Simulation summary

PBEsol run on AlGaNAs (P1, triclinic), Cm order with 67% unlike pairs finished: cell volume per atom = 16 Å3/atom
r2SCAN run on ordered In0.625Ga0.125Al0.25N (Cm, monoclinic), -1.2% biaxial strain in the (001) plane finished: cell volume per atom = 13 Å3/atom
GFN1-xTB (tight binding) run on Ni3PdSi4 (Pm, monoclinic), -2.4% uniaxial strain along [010] (remark: doubtful: it relaxed to a cell whose proportions differ from the given one's by over 8%) finished: cell volume per atom = 14 Å3/atom
PET-MAD-S 1.6 (machine-learned potential) run on AgIn (R-3m, rhombohedral), +2% biaxial strain in the (0001) plane finished: cell volume per atom = 21 Å3/atom
PET-OMAD-S+D3(BJ) (machine-learned potential) run on Ga2TeSe (P3m1), P3m1 order with 40% unlike pairs finished: cell volume per atom = 25 Å3/atom
PBE run on CdV2O6 (C2/m) finished: cell volume per atom = 15 Å3/atom
PBE+D3(BJ) run on WZ gallium(III) arsenide finished: cell volume per atom = 23 Å3/atom [measured: GaAs (F-43m): volume 22.59 Å³/atom (diffraction)]
PBE run on ordered Ni2Si0.5Ge0.5 (P-6m2, hexagonal) finished: cell volume per atom = 11 Å3/atom
PET-OMAD-S (machine-learned potential) run on IrCu2Al3 (Cmmm), +1.2% biaxial strain in the (001) plane finished: cell volume per atom = 13 Å3/atom
PET-OMat-S (machine-learned potential) run on HfTa5C6 (P-3m1, trigonal), +2.4% uniaxial strain along [0001] finished: cell volume per atom = 12 Å3/atom
PBE run on Ti3NiSi4 (Pm, monoclinic) finished: cell volume per atom = 14 Å3/atom
SevenNet-0+D3(BJ) (machine-learned potential) run on La3AgGeS7 (P63), -2% biaxial strain in the (0001) plane finished: cell volume per atom = 22 Å3/atom
SevenNet-0 (machine-learned potential) run on Sn3GeO8 (Cmmm) finished: cell volume per atom = 12 Å3/atom
PBE run on CoNiGe2 (Pmc21, orthorhombic), -2% biaxial strain in the (100) plane finished: cell volume per atom = 13 Å3/atom
r2SCAN run on Nb2CrSe4 (C2/m, monoclinic), -1% uniaxial strain along [100] (remark: doubtful) finished: cell volume per atom = 19 Å3/atom [measured: unstrained Nb2CrSe4 (C2/m): volume 19.17 Å³/atom (diffraction)]
LDA run on NiCu2 (I4/mmm, tetragonal) finished: cell volume per atom = 10 Å3/atom
PET-MAD-S 1.6 (machine-learned potential) run on CoGe2 (Cmce), +0.5% biaxial strain in the (001) plane finished: cell volume per atom = 14 Å3/atom
PBE run on NiAs-type chromium monotelluride, +1% biaxial strain in the (0001) plane (remark: not the ground state) finished: cell volume per atom = 23 Å3/atom [measured: unstrained CrTe (P63/mmc): volume 21.31 Å³/atom (diffraction)]
PET-MAD-S 1.6+D3(BJ) (machine-learned potential) run on ordered Sc0.5In0.125Al0.25Ga0.125N (P2/m, monoclinic), -1% uniaxial strain along [010] finished: cell volume per atom = 10 Å3/atom
PET-MAD-S 1.6+D3(BJ) (machine-learned potential) run on ZrS2 (zirconium(IV) sulfide) (P42/nmc, tetragonal) finished: cell volume per atom = 21 Å3/atom
r2SCAN run on brannerite-type ZnV2O6 (C2/m) finished: cell volume per atom = 11 Å3/atom [measured: ZnV2O6 (C2): volume 11.07 Å³/atom (diffraction)]
PBE run on TiTaAl4 (Amm2, orthorhombic), -1% biaxial strain in the (010) plane finished: cell volume per atom = 16 Å3/atom
LDA run on fcc thallium metal finished: cell volume per atom = 27 Å3/atom [measured: Tl (P63/mmc): volume 28.57 Å³/atom (297 K, diffraction)]
GFN1-xTB (tight binding) run on ordered Ge0.75Si0.25 (C2/m, monoclinic) finished: cell volume per atom = 24 Å3/atom
PBEsol run on LiBi2NbO6 (Pm, monoclinic), +3% biaxial strain in the (010) plane finished: cell volume per atom = 17 Å3/atom
AM05 run on NiIn2 (Fm-3m, cubic) finished: cell volume per atom = 19 Å3/atom
PET-OMAD-S+D3(BJ) (machine-learned potential) run on ordered In0.25Ga0.75Se (Cm, monoclinic), +2.25% uniaxial strain along [100] finished: cell volume per atom = 24 Å3/atom
MACE-MPA-0 (machine-learned potential) run on KLaSi4 (Pmmm, orthorhombic) finished: cell volume per atom = 23 Å3/atom
PBEsol run on Mg2STe (P3m1) finished: cell volume per atom = 27 Å3/atom
PBE run on LiCuCl2 (P4/mmm, tetragonal) finished: cell volume per atom = 17 Å3/atom
PBE+D3 run on MgCdZnS3 (P3m1) finished: cell volume per atom = 22 Å3/atom
rev-vdW-DF2 run on SnZnS2 (P-6m2, hexagonal) finished: cell volume per atom = 27 Å3/atom